| formula | space group | case | observed | functional | result |
|---|---|---|---|---|---|
| HfVMo2 | P2/m, No. 10 | - | - | PBEsol | average distance from the Hf site to its 14 nearest neighbors 2.939 Å |
| hexagonal hafnium diboride | - | +3% [0001] uniaxial strain | unstrained HfB2 (P6/mmm): volume 9.90 Å³/atom (diffraction) | r2SCAN | mean atomic volume 10.1 Å³/atom |